C4H16As2N2O8 (P21/c): theory against experiment

Volume: calculated: r2SCAN+rVV10 8.39 Å³/atom | lab: 8.99 Å³/atom (293 K, diffraction)